{"formula": "Nd2NiO4", "sg": "Cmce", "experiment": "Nd2NiO4 (low-temperature tetragonal (LTT) Ruddlesden-Popper, P42/ncm): ordered moment 3.2 μB (powder, for Nd, 1.5 K, earlier experiment)", "xc": "r2SCAN+U", "remark": "4f moments left out", "largest atom-resolved magnetic moment [μB]": 1.61, "magnetization [T]": 0.00, "magnetic energy difference ΔE = E_other − EFM (lowest-energy other order) [meV per magnetic atom]": -120}
{"formula": "As2CdK4", "sg": "R-3m, #166", "xc": "r2SCAN+rVV10", "shear modulus [GPa]": 8, "modulus of elasticity in tension [GPa]": 21}
{"formula": "6H-BaFeO3", "sg": "P63/mmc, #194", "xc": "DFT-r2SCAN", "shear modulus [GPa]": 79, "modulus of elasticity in tension [GPa]": 199}
{"formula": "AgInSeTe(010) surface", "sg": "Cc, #9", "xc": "r2SCAN+rVV10", "IP [eV]": 5.58}
{"formula": "Li2CaGeSe4", "sg": "I-42m", "xc": "DFT-r2SCAN", "shear modulus [GPa]": 18, "modulus of elasticity in tension [GPa]": 47}
{"formula": "iron diboride", "sg": "Pnma, #62", "case": "temperature: 900, doping: 20", "xc": "DFT-r2SCAN", "electron m*_cond at n = 10²⁰ cm⁻³ and 900 K [m_0]": 2.26, "complexity factor (n-type, 10²⁰ carriers/cm³, 900 K)": 2.6, "doping-optimized n-type power factor at 900 K for a 10 fs scattering time [μW/(cm K²)]": 66.6, "peak thermoelectric power factor (PF) for electrons along the most favorable axis at 900 K with a constant relaxation time of 10 fs [μW/(cm K²)]": 79.0, "ratio of the maximum n-type power factor along the best axis to the worst-axis power factor at the same carrier concentration and 900 K": 1.5, "p-type conductivity mass at 900 K and a doping level of 10²⁰ cm⁻³ [m_0]": 1.94}
{"formula": "Ba2O6SeSr", "sg": "Fm-3m, #225", "xc": "the RPA on formation and cohesion (on r2SCAN's orbitals)", "RPA cohesive energy [eV per atom]": 4.61, "ACFDT-RPA formation energy [eV per atom]": -2.39}
{"formula": "AsIn2Se", "sg": "P-3m1, #164", "case": "no spin", "xc": "r2SCAN+rVV10", "cell volume per atom [A^3/atom]": 29.1}
{"formula": "delafossite silver indium oxide(01-12) surface", "sg": "R-3m, #166", "xc": "r2SCAN+rVV10", "IP [eV]": 5.53}
{"formula": "BeCdS2", "sg": "Pna21, #33", "xc": "r2SCAN+rVV10", "D_calc [g/cm^3]": 4.08, "energy relative to the most stable decomposition products [meV per atom]": 25, "cohesion energy [eV per atom]": 3.83}
{"formula": "HgLi2Se4Sn(101) surface", "sg": "I-42m, #121", "xc": "r2SCAN+rVV10", "IP [eV]": 5.39}
{"formula": "Ti3Te4", "sg": "P63/m", "xc": "DFT-r2SCAN", "cell volume per atom [A^3/atom]": 27.4}